Computed values

1. Cu4Zn3 (R-3), Ga substituting for Zn, 1 in 12: HSE06 near-Fermi-level density of states (DOS, window half-width ≈ 0.4 eV) 0.218 states/eV per atom
2. SnCu₄Sr₂Ge₃ (P4̄m2, #115), neutral V_{Sn}, cell size N_atoms = 40: HSE06 near-Fermi-level density of states (DOS, window half-width ≈ 0.4 eV) 0.358 states/eV per atom
3. MnFe14Ge (Cmmm): PBEsol near-Fermi-level density of states (DOS, window half-width ≈ 0.4 eV) 1.008 states/eV per atom, spin polarization near the Fermi level 23.43 %, largest atomic spin magnetic moment 2.268 μ_B
4. Al₂La₃I₂ (P1̄, #2), Si_{Al} (3-fold site), site fraction 1/8: r2SCAN substitution energy -0.68 eV
5. Mn2FeB2 (P4/mbm): PBEsol+SOC near-Fermi-level density of states (DOS, window half-width ≈ 0.2 eV) 0.801 states/eV per atom, largest atomic spin magnetic moment 1.571 μ_B, magnitude of the largest atomic orbital magnetic moment 0.033 μ_B
6. Pt₂Pd₂SiGe (Imma, #74): PBEsol near-Fermi-level density of states (DOS, window half-width ≈ 0.4 eV) 0.208 states/eV per atom, maximum zone-centre vibrational frequency of the computational cell 420.0 1/cm, PdPtGe–PdPtSi mixing energy (P4/nmm endmembers as reference) 4.160 meV atom⁻¹
7. InNb₂Hf₂ (I4/mmm, #139): vdW-DF2 near-Fermi-level density of states (DOS, window half-width ≈ 0.4 eV) 0.907 states/eV per atom
8. PtNiCu6 (C2/m): WC (remark: doubtful: it includes the strain energy of another functional's geometry) formation enthalpy -0.03 eV atom⁻¹
9. (100) Cu₂RuY₈ surface (C2/m, #12), 8.1 Å slab: r2SCAN mean nearest-neighbour distance 2.734 Å, height difference between the highest and lowest nuclei in the film 6.535 Å, shortest nearest-neighbor distance 2.648 Å
10. Ni₈Co₄Y (C2/m, #12), neutral V_{Co}, cell size N_atoms = 26: PBEsol average outward displacement of the defect's nearest neighbors -0.035 Å, maximum displacement of a host atom from its unrelaxed position 0.136 Å
11. HfYGe (P4/nmm, #129), neutral V_{Y}, 24-atom cell, chemical potentials of the pure elements: HSE06 (remark: doubtful: it includes the strain energy of another functional's geometry) E_form 3.96 eV
12. GaS (R-3m), Te substituting for S, 1 in 26: r²SCAN+D3(BJ) unit-cell parameter a 3.605 Å, lattice parameter c 23.47 Å, mean dopant–neighbour distance over the 3 closest atoms 2.597 Å, relative variation of the volume per atom 1.966 %
13. Li₄SSe (P4/mmm, #123), P_{S}, site fraction 1/4: HSE06 (remark: doubtful: it includes the strain energy of another functional's geometry) substitution energy 3.43 eV
14. Sr2CaCu2 (P4/mbm), neutral Ca vacancy, 30-atom cell, from the pure elements: SG4 (remark: doubtful: it includes the strain energy of another functional's geometry) E_form 0.90 eV
15. (110) Ru₄MoHf₅ surface (P4/mmm, #123), 9.1 Å slab: r2SCAN work function 4.44 eV
16. Zn₂CaCs₂Se₄ (C2/m, #12): r2SCAN conduction-band effective mass 0.26 mₑ
17. Rh₂Sc₃, slab model of the (0001) surface, slab thickness of about 11 Å: r2SCAN near-Fermi-level density of states (DOS, window half-width ≈ 0.2 eV) 0.792 states/eV per atom
18. ZnMoO4 (P21/c), (010) surface, 10.2 Å film: PBEsol calculated energy band gap 3.65 eV; vs observed: bulk ZnMoO4 (P2/c): band gap = 3.17 eV (powder, diffuse reflectance)
19. (010) AgScSrTe₃ surface (P2₁/m, #11), 8.5 Å slab: r2SCAN surface energy 0.52 J m⁻²
20. CuNiAl3 (Cmcm): MACE-MPA-0 (machine-learned potential) formation enthalpy -0.31 eV atom⁻¹
21. AgBC₄N₄ (P4̄3m, #215), Mo_{Ag}, site fraction 1/4: MGGAC (remark: doubtful: the run may have ended in a false, metastable or unconverged electronic or spin state) calculated energy separation between the highest filled and lowest empty states 0.000 eV
22. AlPdCoSc (F4̄3m, #216): PBEsol B0 141 GPa
23. Ba6Pd2Zn (P-31m): PBEsol (remark: without LO-TO splitting) top zone-centre optical mode 105 1/cm
24. GaN, Te_{Ga}, site fraction 1/18: HSE06 calculated largest eigenvalue gap in the neighborhood of the Fermi level 1.125 eV, calculated energy separation between the highest filled and lowest empty states 0.000 eV, net spin magnetisation per cell 1 μ_B, largest atomic spin magnetic moment 0.358 μ_B; vs observed: undoped GaN (wurtzite, P63mc): band gap = 3.4 eV (at Γ)
25. (100) Cd₂OSe surface (Cmc2₁, #36), 3.7 Å slab: r²SCAN+D3(BJ)-ATM ionization potential (IP) 6.01 eV
26. (100) AuKTe₂ surface (P4/mbm, #127), 4.0 Å slab: revTPSS ionization potential (IP) 5.02 eV
27. Ga₃Nb₄Ta (C2/c, #15), neutral V_{Nb}, cell size N_atoms = 32: r2SCAN average outward displacement of the defect's nearest neighbors -0.004 Å, maximum displacement of a host atom from its unrelaxed position 0.101 Å
28. Zn₁₃Au₃ (Amm2, #38), neutral V_{Zn} (site 1 of 7), Zn-rich environment, 32 atoms per supercell: PBEsol (remark: doubtful) E_form 0.27 eV
29. ZnTi₄GeC₂ (P6̄m2, #187), F_{C}, site fraction 1/8: optPBE-vdW (remark: doubtful: it includes the strain energy of another functional's geometry) substitution energy -1.20 eV
30. Co₃FeGe (Cmcm, #63): PBEsol V/N 11.1 A^3/atom
31. (110) Pt₃Ru surface (P4/mmm, #123), 9.7 Å slab: r2SCAN mean nearest-neighbour distance 2.642 Å, height difference between the highest and lowest nuclei in the film 7.713 Å, shortest nearest-neighbor distance 2.559 Å
32. (010) Ca₂PF surface (Pmmn, #59), 10.6 Å slab: r2SCAN surface energy 0.89 J m⁻²